CuAu-ordered Ga0.5Al0.5N (P-4m2) ((001) plane strained biaxially by +2.4%, remaining dimensions unchanged) was studied in DFT (LDA), where its calculated direct gap E_g,dir equals 2.705 eV. argutite (germanium dioxide) (biaxial ε_∥ = +0.75%, (001) plane) was studied in revPBE, where its calculated direct gap E_g,dir equals 1.338 eV. In experiments on unstrained GeO2 (rutile, P42/mnm), the band gap is 4.68 eV. α-magnesium hydride (ε_[110] = -1%, uniaxial) was studied in PBE0, where its calculated direct gap E_g,dir equals 6.502 eV. cubic perovskite cesium cadmium bromide was studied in GW (G0W0@PBE), where its calculated direct gap E_g,dir equals 2.548 eV. As measured, CsCdBr3 (P63/mmc) has an optical gap of 4.1 eV (experimental value quoted from earlier work).